Calculated properties

Crystal, Symmetry, Case, Functional, Remark, ω_max(Γ) [cm-1], observed
CaZnPb, P6₃mc, under 0.5 GPa pressure, DFT-LDA, without LO-TO splitting, 224, -
BaSr4N2Te2, C2/m, -, hybrid DFT (HSE06), without LO-TO splitting, 450, -
CsSnGaF₆, P1, -1.2% [001] uniaxial strain, PET-MAD-S 1.6+D3(BJ) (machine-learned potential), doubtful: this method may have relaxed the cell to another structure than the given one; without LO-TO splitting, 568, -
CrSnO₂, P6₃/mmc, "+1.5% (112̄0) biaxial strain, out-of-plane dimension fixed", DFT (PBEsol), without LO-TO splitting, 518, -
cinnabar-type HgSe, P3221, -1.5% biaxial strain in the (11-20) plane, rVV10, without LO-TO splitting, 200, "unstrained HgSe (F-43m): highest zone-centre phonon 133 cm⁻¹ (90 K, Raman scattering)"
ordered Mg₀.₅Zn₀.₅S, I4̄2d, -, DFT (PBEsol), without LO-TO splitting, 354, -
zinc-blende aluminum nitride, -, +1.5% biaxial strain parallel to (001), DFT (r2SCAN), without LO-TO splitting, 660, "AlN (F-43m): highest zone-centre phonon 646 cm⁻¹ (film, infrared spectroscopic ellipsometry)"
GaAl₂BN₄, I4̄2m, -3% biaxial strain parallel to (001), DFT (PBEsol), without LO-TO splitting, 839, -